Crystal & Symmetry & System & Theory & Remark & Result & experimental value \\
\hline
tetragonal Ga₃Al₂Sb₅ & I4̄m2, tetragonal & Bi(Sb) defect (next to 4 Al), dopant: Bi, 4% & PBE & - & a-axis length 4.402 angstrom; lattice constant c 31.15 angstrom; mean distance between the dopant and its 4 nearest neighbours 2.755 angstrom; per-atom volume change ΔV/V_0 0.229 % & - \\
orthorhombic Ti₂ZnSn & Pmmm, orthorhombic & - & PBEsol & - & a-axis length 2.929 angstrom; lattice parameter b 4.012 angstrom; lattice constant c 5.686 angstrom & - \\
monoclinic In₅P₃As₂ & Cm, monoclinic & - & PBEsol & - & a-axis length 7.304 angstrom; lattice parameter b 4.217 angstrom; lattice constant c 17.38 angstrom & - \\
orthorhombic CGeSi₄ & Imm2, orthorhombic & - & PBEsol & - & a-axis length 3.595 angstrom; lattice parameter b 3.598 angstrom; lattice constant c 15.54 angstrom; density 3.256 g/cm³; average nearest-neighbor distance ⟨d_NN⟩ 2.172 angstrom; shortest interatomic distance 2.042 angstrom & - \\
tetragonal Al₂PSb & P4̄m2, tetragonal & - & PBEsol & - & a-axis length 4.105 angstrom; lattice constant c 5.828 angstrom & - \\
hexagonal TaNbN₂ & P6̄m2, hexagonal & - & PBEsol & - & a-axis length 2.952 angstrom; lattice constant c 5.536 angstrom; density 12.00 g/cm³; average nearest-neighbor distance ⟨d_NN⟩ 2.194 angstrom; shortest interatomic distance 2.192 angstrom & - \\
Ba2CuO3 & Immm & - & PBEsol & - & a-axis length 3.784 angstrom; lattice parameter b 4.097 angstrom; lattice constant c 12.96 angstrom; density 6.386 g/cm³; average nearest-neighbor distance ⟨d_NN⟩ 2.186 angstrom; shortest interatomic distance 1.908 angstrom & - \\
monoclinic Hf₄ZrTi₂IrSi₈ & Pm, monoclinic & - & r2SCAN & - & a-axis length 6.636 angstrom; lattice parameter b 3.779 angstrom; lattice constant c 10.22 angstrom & - \\
trigonal MgZn₅O₆ & P3m1, trigonal & Ga(Zn) defect (site 2 of 5), substituted fraction x = 1/15 & PBEsol & - & a-axis length 3.247 angstrom; lattice constant c 15.62 angstrom; mean distance between the dopant and its 4 nearest neighbours 1.887 angstrom; per-atom volume change ΔV/V_0 0.687 % & - \\
cubic SnGe₅N₈ & F4̄3m, cubic & - & PBE & - & a-axis length 8.466 angstrom & - \\
tetragonal KLaFeTaO₆ & P4mm, tetragonal & - & PBEsol & not the ground state & a-axis length 3.920 angstrom; lattice constant c 7.924 angstrom & - \\
monoclinic Mg₅In₂ & C2/m, monoclinic & Ga(In) defect (site 2 of 2), dopant: Ga, 25% & PBE & - & a-axis length 15.90 angstrom; lattice parameter b 6.174 angstrom; lattice constant c 7.356 angstrom; mean distance between the dopant and its 10 nearest neighbours 2.969 angstrom; per-atom volume change ΔV/V_0 -2.876 % & - \\
trigonal NbMoSSe₃ & P3m1, trigonal & As(S) defect, substituted fraction x = 1/4 & r2SCAN+D3(BJ) & - & a-axis length 3.369 angstrom; lattice constant c 12.66 angstrom; mean distance between the dopant and its 3 nearest neighbours 2.539 angstrom; per-atom volume change ΔV/V_0 0.799 % & - \\
trigonal SnSi₅ & P3m1, trigonal & - & PBEsol & - & a-axis length 3.969 angstrom; lattice constant c 9.760 angstrom; density 3.232 g/cm³; average nearest-neighbor distance ⟨d_NN⟩ 2.384 angstrom; d_min (non-H atoms only) 2.339 angstrom & - \\
triclinic Sb₄STe₅ & P1̄, triclinic & - & PBE+D3(BJ) & - & a-axis length 4.195 angstrom; lattice parameter b 7.229 angstrom; lattice constant c 10.21 angstrom; density 6.388 g/cm³; average nearest-neighbor distance ⟨d_NN⟩ 2.968 angstrom; avg. distance from S to its 6 NNs 2.960 angstrom & - \\
orthorhombic tungsten telluride (WTe₂) & Pmn2₁, orthorhombic & - & PBE+D3(BJ) & - & a-axis length 3.484 angstrom; lattice parameter b 6.264 angstrom; lattice constant c 13.62 angstrom; density 9.809 g/cm³; average nearest-neighbor distance ⟨d_NN⟩ 2.747 angstrom; mean layer spacing 6.812 angstrom & a = 3.496, b = 6.282, c = 14.073 Å (orthorhombic Td, earlier experimental lattice parameter, on the paper's own axes), density = 9.43 g/cm³ (orthorhombic, 298 K) \\
CrPtSe₄ & - & two-dimensional crystal & PBE & - & a-axis length 3.562 angstrom; average nearest-neighbor distance ⟨d_NN⟩ 2.515 angstrom; thickness d from the bottommost to the topmost atom 2.913 angstrom; avg. distance from Cr to its 6 NNs 2.517 angstrom; avg. distance from Pt to its 6 NNs 2.526 angstrom & - \\
trigonal Hf₂ZrCN₂ & P3̄m1, trigonal & - & PBEsol & - & a-axis length 3.220 angstrom; lattice constant c 7.884 angstrom; density 11.46 g/cm³; average nearest-neighbor distance ⟨d_NN⟩ 2.274 angstrom; shortest interatomic distance 2.270 angstrom & - \\
triclinic In₂Al₅AsSb₆ & P1, triclinic & Ga(Al) defect (site 4 of 5), substituted fraction x = 1/10 & PBEsol & - & a-axis length 4.376 angstrom; lattice parameter b 9.763 angstrom; lattice constant c 10.69 angstrom; mean distance between the dopant and its 4 nearest neighbours 2.650 angstrom; per-atom volume change ΔV/V_0 -0.139 % & - \\
orthorhombic Ti₂HfCN₂ & Immm, orthorhombic & - & PBE & - & a-axis length 3.097 angstrom; lattice parameter b 4.436 angstrom; lattice constant c 9.265 angstrom; density 8.201 g/cm³; average nearest-neighbor distance ⟨d_NN⟩ 2.179 angstrom; shortest interatomic distance 2.164 angstrom & - \\
hexagonal Ba₃ZrRu₂O₉ & P6₃/mmc, hexagonal & - & PBEsol & - & a-axis length 5.759 angstrom; lattice constant c 14.24 angstrom & a = 5.783, c = 14.251 Å (diffraction) \\
rhombohedral Al₇P₂As₅ & R3m, rhombohedral & Hg(Al) defect (site 7 of 7), substituted fraction x = 1/28 & r2SCAN & - & a-axis length 3.976 angstrom; lattice constant c 68.54 angstrom; mean distance between the dopant and its 4 nearest neighbours 2.607 angstrom; per-atom volume change ΔV/V_0 0.669 % & - \\
monoclinic HfZrTi₂O₈ & P2, monoclinic & - & PBEsol & - & a-axis length 4.775 angstrom; lattice parameter b 5.612 angstrom; lattice constant c 5.011 angstrom & - \\
willemite-II silicon nitride & - & C(N) defect, substituted fraction x = 1/16 & PBEsol & - & a-axis length 6.483 angstrom; mean distance between the dopant and its 3 nearest neighbours 1.823 angstrom; per-atom volume change ΔV/V_0 1.197 % & - \\
wurtzite tin carbide & - & - & PBEsol & - & a-axis length 3.560 angstrom; lattice constant c 5.828 angstrom & - \\
lithium fluoride (LiF) & - & - & PBEsol & - & a-axis length 4.002 angstrom; density 2.688 g/cm³; average nearest-neighbor distance ⟨d_NN⟩ 2.001 angstrom; avg. distance from Li to its 6 NNs 2.001 angstrom & a = 4.026 Å (cubic, 298 K, asymmetric X-ray film method), density = 2.6406 g/cm³ (293 K) \\
wurtzite boron phosphide & - & Fe(B) defect, substituted fraction x = 1/18 & PBE & - & a-axis length 3.213 angstrom; lattice constant c 5.362 angstrom; mean distance between the dopant and its 4 nearest neighbours 2.120 angstrom; per-atom volume change ΔV/V_0 2.021 % & - \\
tetragonal Ti₂Ag & I4/mmm, tetragonal & In(Ag) defect, substituted fraction x = 1/9 & PBEsol & - & a-axis length 2.858 angstrom; lattice constant c 12.26 angstrom; mean distance between the dopant and its 12 nearest neighbours 2.918 angstrom; per-atom volume change ΔV/V_0 0.919 % & - \\
Ga2PAs & P3m1 & S substituting for P, 11.1% S & PBEsol & - & a-axis length 3.925 angstrom; lattice constant c 6.437 angstrom; mean distance between the dopant and its 4 nearest neighbours 2.458 angstrom; per-atom volume change ΔV/V_0 0.651 % & - \\
tetragonal La₃Si₂ & P4/mbm, tetragonal & Lu(La) defect (4-fold site), substituted fraction x = 1/18 & PBE & - & a-axis length 7.874 angstrom; lattice constant c 4.472 angstrom; mean distance between the dopant and its 4 nearest neighbours 3.134 angstrom; per-atom volume change ΔV/V_0 -1.002 % & - \\
trigonal HfSn₄S₁₀ & P3̄m1, trigonal & - & PBE+D3(BJ) & - & a-axis length 3.652 angstrom; lattice constant c 28.99 angstrom & - \\
trigonal TiMoN₂ & P3̄m1, trigonal & - & r2SCAN & - & a-axis length 2.863 angstrom; lattice constant c 5.543 angstrom & - \\